DFT results

According to r2SCAN+rVV10, Pt2KS3 in R-3m has a D_calc of 6.46 g/cc, an energy above the lowest-energy combination of other phases of -33 meV/atom and a cohesive energy of the solid of 4.49 eV per atom. Experiment gives Pt2KS3 (phase not stated) a density of 6.44 g/cm³ (288 K). At the r²SCAN level, Fe5ZrSi3 in P4/mmm shows a G-modulus of 79 GPa and a Young's modulus of 206 GPa. According to r²SCAN, Pd5Sr in P6/mmm has a bulk modulus K of 121 GPa. According to r²SCAN, Ga2AgSc3 in P-3m1 has a bulk modulus K of 87 GPa. According to r²SCAN, IrNi2V in I4/mmm has a bulk modulus K of 259 GPa. According to r²SCAN, Sn15GaPt16Mg32 in Fmm2 has a formation energy from the elements of -0.61 eV per atom. According to r²SCAN, Zr15FePb16O48(0 1 0) surface in P1 (remark: may be polar) has a surface energy of 0.96 J/m2. At the r²SCAN level, La10Si8O3 in P6/mmm shows a computed E_gap of 0.00 eV. According to r2SCAN+U, Ta2Mn4O9 in P-3c1 has a D_calc of 6.84 g/cc and an energy above the lowest-energy combination of other phases of -15 meV/atom. Experiment gives it a density of 6.81 g/cm³ (hexagonal, Mn4Nb2O9 type, X-ray density). At the r²SCAN level, MgSc10Hf4O24 in P-1 (no spin) shows a V/N of 11.7 A^3/atom. According to r²SCAN, GdCuGa2 in Cmcm has a G-modulus of 53 GPa and a Young's modulus of 133 GPa. According to r²SCAN, Heusler AlCrFe2(1 1 1) surface has a surface energy of 2.71 J/m2. At the r²SCAN level, a dilute Sn impurity in Ir2Fe3 in C2/m shows a Sn solution enthalpy of 0.51 eV, a heat of solution of tin at its solubility limit of 0.82 eV and a ΔV_rel(Sn) of 8.3 Å3. According to RPA, on RPBE's structures, the (100) surface of Zr2TcCo in Fm-3m (sites: 1) has an O adsorption energy (RPA) of -3.01 eV. At the the study of doping limits (r2SCAN, against HSE06's band edges) level, zabuyelite (lithium carbonate) in C2/c shows a CBM energy minus n-type Fermi-level pinning energy of 1.73 eV and an E_pin(p-type) − E_VBM of 1.12 eV. At the r²SCAN level, RhLaGe3(1 1 2) surface in I4mm shows a surface energy of 1.05 J/m2. At the HSE level, CaZn4O5 in Cmc21 shows a computed minimum direct energy gap of 3.01 eV. At the HSE level, Ti8YLa7Sb8O48 in P312 shows a computed band-gap energy (incl. SOC) of 4.73 eV, a D_calc of 5.48 g/cc and an energy above the lowest-energy combination of other phases of 5 meV/atom. According to r²SCAN, PbRh2Ba2 in C2/c has a bulk modulus K of 52 GPa. According to r²SCAN, monazite-type terbium phosphate has a G-modulus of 69 GPa and a Young's modulus of 177 GPa. According to HSE06 with spin-orbit coupling where it matters, at 300 K, Cu2BeGeTe4 in I-4 has a HSE06 hole DOS mass of 0.43 m₀. At the r2SCAN+rVV10 level, Ba2PrRuO6 in C2/m (remark: 4f moments left out) shows a maximum on-site magnetic moment of 1.59 μ_B, a magnetisation μ0M of 0.00 T and a min(E_non-FM) − EFM of -39 meV per magnetic atom. Experimentally, Ba2PrRuO6 (P21/c) has an ordered moment of 2.2 μB (for Pr, give or take 0.1, at 7 K, by neutron diffraction). At the HSE06 with spin-orbit coupling where it matters, at 300 K level, LuPrSe3 in Cmcm (remark: without spin-orbit coupling) shows a HSE06 hole DOS mass of 0.65 m₀. According to r2SCAN-L, Mg3InGaO6 in R3m (element: Ga) has a site-averaged ⁷¹Ga isotropic chemical shielding of 1594 ppm and a site-to-site spread in ⁷¹Ga NMR shielding of 0 ppm.